DFT results

compound	space group	system	experiment	theory	remark	result
Ba2TiSnO6	P4/mmm	-	-	BLYP	-	heat of formation -2.8 eV per atom
ordered ZnS$_{0.2}$Te$_{0.8}$	R3m, #160	-	-	Stillinger-Weber (force field)	-	B$_{0}$ 69 GPa
As2 Hf3 P1 Ru3	P-6, #174	-	-	PBEsol	-	V/N 15 Å³/atom
Ge7Si3	R3m	-3% biaxial strain in the (0001) plane	-	Tersoff (force field)	-	V/N 21 Å³/atom
IrAl	R-3m	-	-	MACE-MPA-0 (machine-learned potential)	-	V/N 14 Å³/atom
Mo1 Se9 W2	Cmmm, #65	-	-	PET-OMAD-S (machine-learned potential)	without LO-TO splitting	top zone-centre optical mode 264 cm⁻¹
Bi1 Mn1 Ni2 O6	R3, #146	-	-	r2SCAN	-	highest spin magnetic moment among all atomic sites 2.890 Bohr magnetons
wurtzite boron monophosphide	-	+3% strain applied along the [11-20] axis	-	GFN1-xTB (tight binding)	-	frequency of the lowest Γ-point optical mode (negative values denote imaginary frequencies) 189.5 cm⁻¹
C1 O4 Si1	C222$_{1}$, #20	-	-	r2SCAN	-	V/N 10 Å³/atom
ordered W$_{0.5}$Mo$_{0.5}$N	P-3m1, #164	-4.5% strain applied along the [1-100] axis	-	PBE	-	a-axis length 2.772 Å; c-axis length 5.800 Å; crystallographic density D$_{x}$ 12.86 g cm⁻³; mean nearest-neighbour distance 2.170 Å; minimum first-shell coordination distance d$_{min}$ of Mo 2.173 Å; distance from molybdenum to the furthest atom in its first coordination sphere 2.188 Å
T1-phase NaNbO3	Cmcm	-	-	PBEsol	doubtful	conduction-band effective mass 0.45 mₑ
S1 Te1 W1	P-6m2, #187	-	-	optB88-vdW	-	V/N 22 Å³/atom
N2 Sr1 Zr1	R-3m, #166	biaxial ε$_{∥}$ = -2.4%, (0001) plane	-	BLYP	-	V/N 15 Å³/atom
Fe3 Pb4 Ru1	R3, #146	-	-	PET-OMat-S (machine-learned potential)	-	heat of formation 0.6 eV per atom
trigonal Te	P3121	+2% biaxial strain in the (0001) plane, other dimensions held	unstrained Te (P3221): band gap 0.33 eV	HSE06	-	theoretical energy gap 0.7 eV
C1 Si2	C2/m, #12	under biaxial strain of -2.4% in the (100) plane, other dimensions fixed	-	MEAM (force field)	-	strain energy per atom 12.80 meV atom⁻¹; average in-plane normal stress (+ tensile, − compressive) -6.847 GPa